First-principles data

wurtzite ZnTe (space group P63mc); PBE (remark: doubtful); static εr 12; vs expt.: ZnTe (sphalerite, F-43m): static permittivity = 9.67
Bi2 O6 Pb1 Sn1 (space group R-3); PBE; static εr 55
Cs3BrI2 (space group P4/mmm); PBEsol; static εr 8
rock salt cesium iodide; LDA; static εr 5; vs expt.: CsI (CsCl structure, Pm-3m): static permittivity = 6.56 (300 K, 500 Hz to 20 MHz)
C5 Si4 Zr1 (space group I-4); PBEsol; static εr 15
K2GeF6 (space group P-3m1), +0.75% uniaxial strain along [0001]; PBEsol; static εr 8
B4N3P (space group Cm), +1.5% biaxial strain in the (001) plane; PBEsol; static εr 9
Al2 As2 B1 P1 (space group Imm2); PBE (remark: doubtful); static εr 12
rock salt cesium chloride (space group Fm-3m); PBEsol; static εr 6; vs expt.: CsCl (Pm-3m): static permittivity = 7.2 (infrared reflectivity oscillator fit)
ZrHfO4 (space group I-4m2), on the lattice of ZrTiO4; PBE; static εr 13; vs expt.: Hf0.5Zr0.5O2 (alloy, mixed orthorhombic/tetragonal): static permittivity = 61 (298 K, 10 nm ALD film, oxygen-deficient (0.1 s ozone dose), 1 kHz, zero bias, small-signal capacitance)
rhombohedral lanthanum aluminate (space group R-3c), +3% strain applied along the [0001] axis; PBEsol; static εr 33; vs expt.: unstrained LaAlO3 (perovskite, R-3c): static permittivity = 24 (300 K, length-dependent impedance measurement)
silica (space group Ama2); PBEsol; static εr 4; vs expt.: SiO2 (amorphous, fused quartz): static permittivity = 3.9 (at 1 MHz)